Computed values

[rVV10] orthorhombic zinc silicon nitride: lattice constant a = 5.300 Å, lattice constant b = 6.333 Å, lattice constant c = 5.093 Å; vs measured: a = 5.246, b = 6.28, c = 5.022 Å (powder XRD, on the paper's own axes)
[SCAN] γ-copper(I) bromide [F-43m]: lattice constant a = 5.641 Å; vs measured: a = 5.68 Å (cubic)
[r2SCAN] MgSe4SnSr [Fdd2]: lattice constant a = 21.964 Å, lattice constant b = 22.115 Å, lattice constant c = 13.481 Å; vs measured: a = 21.76, b = 21.858, c = 13.406 Å (293 K, diffraction, on the paper's own axes)
[LAK] Ba3Dy2P4S16 [Pbcn]: lattice constant a = 19.459 Å, lattice constant b = 10.409 Å, lattice constant c = 12.800 Å; vs measured: a = 19.112, b = 10.265, c = 12.602 Å (293 K, diffraction, on the paper's own axes)
[SCAN] CsDyTe3Zn [Cmcm]: lattice constant a = 4.391 Å, lattice constant b = 17.049 Å, lattice constant c = 11.638 Å; vs measured: a = 4.384, b = 16.709, c = 11.619 Å (153 K, diffraction, on the paper's own axes)
[revPBE+D3] PbSe2Ta [P-6m2]: lattice constant a = 3.404 Å, lattice constant c = 9.323 Å; vs measured: a = 3.447, c = 9.353 Å (295 K, powder X-ray diffraction)
[PBE] CdEuGeS4 [Ama2]: lattice constant a = 10.318 Å, lattice constant b = 10.237 Å, lattice constant c = 6.497 Å
[AM05] B6Ba2H4O13 [P2_1]: lattice constant a = 6.848 Å, lattice constant b = 8.727 Å, lattice constant c = 8.499 Å, cell angle β = 101.02 degrees
[HSEsol] C15 Al2Sc [Fd-3m]: lattice constant a = 7.521 Å; vs measured: a = 7.58 Å (powder XRD)
[r2SCAN] cadmium chromium sulfide thiospinel: lattice constant a = 10.291 Å; vs measured: a = 10.217 Å (diffraction)
[revTPSS] O11Pb2Se2V2 [P-1]: lattice constant a = 6.866 Å, lattice constant b = 7.195 Å, lattice constant c = 9.868 Å, cell angle α = 96.60 degrees, cell angle β = 93.61 degrees, cell angle γ = 95.68 degrees
[r²SCAN+D4] scacchite (manganese(II) chloride) [R-3m]: lattice constant a = 3.668 Å, lattice constant c = 17.611 Å; vs measured: a = 3.686 Å (CdCl2 type)